formula & space group & system & functional & volume [Å³ per atom] & experiment \\
\hline
InLiSe & P4/mmm, no. 123 & - & PBE & 25.9 & - \\
BiSb$_3$Te$_6$ & Cm, no. 8 & - & PBE+D3(BJ) & 31.3 & - \\
palladium diphosphide & C2/c, no. 15 & +0.5% equibiaxial strain in (001) & PET-OMat-S (machine-learned potential) & 17.2 & - \\
VGe3 & Pm-3n & -1.5% uniaxial strain along [111] & CHGNet 0.3.0 (machine-learned potential) & 17.0 & - \\
LaSbN2I2 & Pmm2 & at 2 GPa & vdW-DF & 28.6 & - \\
In$_6$Se$_7$ & P2$_1$/m, no. 11 & +1% uniaxial deformation along [100] & r2SCAN & 26.5 & unstrained In6Se7 (P21): volume 25.55 Å³/atom (diffraction) \\
Sc$_2$InN$_3$ & P-3m1, no. 164 & - & PBEsol & 11.6 & - \\
CuPt-ordered Ga$_{0.5}$Al$_{0.5}$As & - & - & PBE & 23.6 & - \\